{"compound": "cubic cesium strontium hydride CsSrH3", "space_group": "Pm-3m", "method": "HSE06@PBE", "theoretical smallest direct gap [eV]": 3.792}
{"compound": "monoclinic Ge2SeTe", "space_group": "P21/m", "system": "strained +2.25% in shear between [100] and [010]", "method": "HSE06@PBE", "remark": "doubtful: the k-points may have missed a band edge, or a crossing of bands", "theoretical band gap [eV]": 0.48}
{"compound": "Cd2Be4Se3Te3", "space_group": "P3m1", "system": "+0.8% biaxial strain in the (0001) plane", "method": "HSE06", "theoretical smallest direct gap [eV]": 1.351, "energy relative to the unstrained cell [meV/atom]": 0.928, "mean in-plane stress, positive in tension [GPa]": 0.859}
{"compound": "tetragonal Co-Ni-Pd compound CoNi2Pd", "space_group": "P4/mmm", "system": "(001) in-plane biaxial strain of +2%", "method": "BEEF-vdW", "magnetic moment [μB per atom]": 0.84}
{"compound": "monoclinic hafnium zirconium selenide HfZrSe6", "space_group": "Pm", "method": "r2SCAN+D3(BJ)", "formation energy [eV per atom]": -1.22}
{"compound": "orthorhombic Mg-Y compound Mg5Y", "space_group": "Cmmm", "method": "r2SCAN", "theoretical band gap [eV]": 0.00}
{"compound": "hexagonal Ba-Au compound BaAu2", "space_group": "P6/mmm", "method": "r2SCAN", "remark": "doubtful", "volume [Å³ per atom]": 28.3, "lab value": "volume 27.44 Å³/atom (diffraction)"}
{"compound": "GaAl5As6", "space_group": "Pmm2", "system": "+2.4% biaxial strain in the (001) plane", "method": "LDA", "theoretical smallest direct gap [eV]": 1.055}
{"compound": "rhombohedral PbZnSSe", "space_group": "R3m", "system": "at 2 gigapascals", "method": "r2SCAN+rVV10", "theoretical smallest direct gap [eV]": 1.200}
{"compound": "FeTeBr", "space_group": "R3m", "method": "LDA", "remark": "not the ground state", "largest spin moment on one atom [μB]": 2.358}
{"compound": "rhombohedral Ir-Co-Ni-Ga compound IrCo2NiGa4", "space_group": "R-3m", "method": "PBEsol", "lowest optical phonon at the zone centre (negative if imaginary) [cm⁻¹]": 79.74}
{"compound": "SrCaTiO4", "space_group": "Cmcm", "method": "HSE06", "remark": "doubtful", "electron effective mass [electron masses]": 0.61}
{"compound": "tetragonal Mg-Sc-Fe compound MgSc2Fe", "space_group": "P4/mmm", "method": "PBEsol+DMFT", "theoretical band gap [eV]": 0.00}
{"compound": "orthorhombic B8P6SbAs", "space_group": "Amm2", "system": "-3.6% [001] uniaxial strain, lateral dimensions fixed", "method": "PBEsol", "electron effective mass [electron masses]": 0.29}
{"compound": "monoclinic Ga4SeS3", "space_group": "Cm", "method": "PET-MAD-S 1.6+D3(BJ) (machine-learned potential)", "formation energy [eV per atom]": -0.80}
{"compound": "tetragonal Np (neptunium)", "space_group": "P4/nmm", "system": "(001) in-plane biaxial strain of +3.6%, no out-of-plane cell relaxation", "method": "r2SCAN", "lowest optical phonon at the zone centre (negative if imaginary) [cm⁻¹]": 44.28}